DFT results

r2SCAN+rVV10 predicts that BiAlO3 [Cm] has a crystallographic density Dx of 8.07 g/cc and a cohesive energy Ec of 5.29 eV per atom. Measurements on BiAlO3 (perovskite, R3c) find a density of 8.201 g/cm³ (from unit-cell volume). HSE06+D3 gives Ba4ZnScRuMoO12 [Pmmn] a formation enthalpy of -2.59 eV per atom. r2SCAN+rVV10 gives CrP2N5 [P21/c] a maximum magnetic moment on an individual atom of 2.62 μ_B, a magnetisation μ0M of 0.00 T and an energy of the lowest non-ferromagnetic order relative to the ferromagnetic state of -196 meV per magnetic atom. DFT-r2SCAN gives MnCoB [Fmmm] a formation enthalpy of -0.22 eV per atom. diffusion Monte Carlo on cohesion (with LDA's fixed nodes) gives spinel magnesium orthosilicate a diffusion Monte Carlo cohesive energy of 5.74 eV per atom. DFT-r2SCAN gives AlSi6 [R-3m] a formation enthalpy of 0.13 eV per atom. DFT-r2SCAN predicts that PtIn2Se5 [I-4m2] has a formation enthalpy of -0.58 eV per atom. DFT-r2SCAN predicts that HfCrAs [P-62m] has a maximum magnetic moment on an individual atom of 2.70 μ_B, a magnetisation μ0M of 0.60 T, an abs((N_↑ − N_↓)/(N_↑ + N_↓)) at EF of 63 % and an energy of the lowest non-ferromagnetic order relative to the ferromagnetic state of 44 meV per magnetic atom. r2SCAN+rVV10 predicts that FeIn2SiSe6 [P-4] has a crystallographic density Dx of 4.92 g/cc, an energy above the convex hull of competing phases of 36 meV/atom and a cohesive energy Ec of 3.66 eV per atom. DFT-r2SCAN predicts that Mn2VGa [Fm-3m] has a total magnetic moment per atom of 1.11 μB/atom. As measured, it has a saturation moment per atom of 0.45 μB (polycrystal, 5 K, SQUID VSM magnetisation). DFT-r2SCAN gives a (1 0 0)-oriented perovskite cerium tantalum nitride surface [Pnma] an ionization energy of 5.18 eV. DFT-r2SCAN gives lithium aluminate [I-42d] a calculated band gap of 5.91 eV. DFT-r2SCAN gives Ta12Os8C11 [P-3] a mean atomic volume of 12.2 Å³/atom. DFT-r2SCAN gives SrCd2O3 [Cmcm] a formation enthalpy of -1.77 eV per atom. r2SCAN+U gives Co2RuO4 [Imma] a mean atomic volume of 10.9 Å³/atom. r2SCAN+rVV10 gives MgW2CoP4 [P-6m2] a formation enthalpy of -0.54 eV per atom. r2SCAN+rVV10 gives CuTiS2 [Pm] a formation enthalpy of -1.09 eV per atom. r2SCAN+U predicts that Sr4NiO5 [R-3m] has a mean atomic volume of 15.2 Å³/atom. r2SCAN+U gives NiFe2SiO6 [P-1] a total magnetic moment per atom of 0.20 μB/atom. DFT-HSE06 gives Sr2ON2 [I41/amd] a total magnetic moment per atom of 0.00 μB/atom. r2SCAN+rVV10 predicts that In4As2Se3 [C2] has a mean atomic volume of 28.3 Å³/atom. DFT-r2SCAN gives YMgIr2BeZn [Cm] a mean atomic volume of 15.8 Å³/atom. DFT-r2SCAN gives BeO [Pbca] a crystallographic density Dx of 2.92 g/cc and a cohesive energy Ec of 6.27 eV per atom. Experiment gives BeO (P63mc) a cohesive energy of 1183.1 kJ/mol, or 6.131 eV per atom (298.15 K, enthalpy of atomisation at 298 K). Experiment gives BeO (alpha, hexagonal, P63mc) a density of 3 g/cm³. r2SCAN+U predicts that alpha-chromia has a mean atomic volume of 9.7 Å³/atom. As measured, it has a volume of 9.66 Å³/atom (diffraction).